Simulation summary

We ran r²SCAN on Nb2SbO7F [Cmmm] (-3% biaxial strain in the (001) plane) and found that its volume is 11 Å³/atom. When ScGe2 (scandium digermanide) [Cmcm] (under +1.12% shear between [100] and [001]) is calculated with r²SCAN, the density of states within about 0.2 eV of the Fermi level is 0.377 states/eV per atom, the energy relative to the unstrained cell is 0.623 meV/atom and the shear stress is 0.965 GPa. We ran r2SCAN+D3(BJ) on C5H5Cl3Ti [P21/m] and found that its hole mass (harmonic mean over directions) is 3.804 m_e. When CdCN2 (cadmium cyanamide) [R-3m] (under +1.2% shear between [11-20] and [0001]) is calculated with TASK, the calculated band gap is 3.5 eV. We ran GGA-PBEsol on Zr4CoNi [I422] and found that its volume is 18 Å³/atom. When Ga4As3Bi [Amm2] (Amm2 ordering) is calculated with SevenNet-0 (machine-learned potential), the volume is 26 Å³/atom. When Zn2Pb2SSe3 [R3m] (keeping the Pb2Cd2SSe3 lattice) is calculated with HSE, the mean distance to the nearest neighbour is 2.691 Å and the mean distance from the Zn site to its 4 nearest neighbours is 2.572 Å. When TiPtMo [Cmmm] is calculated with HSE, the density of states within about 0.2 eV of the Fermi level is 0.645 states/eV per atom. When HfFe4Zr [F-43m] is calculated with r²SCAN, the volume is 15 Å³/atom. When Fe3Ni2 [P-3m1] (on the lattice of Al3Ni2) is calculated with GGA-PBEsol, the net moment is 2.0 μB/atom. Measurements on unstrained Fe0.6Ni0.4 (alloy, Fm-3m) find a saturation moment per atom of 1.673 μB (5 K, SQUID magnetometry). We ran r²SCAN on CoAl2Ga2 [C2/m] and found that its energy of formation is -0.2 eV/atom. When Ti2P [Pnma] is calculated with HSE (remark: doubtful: it includes the strain energy of another functional's geometry), the energy of formation is -1.2 eV/atom.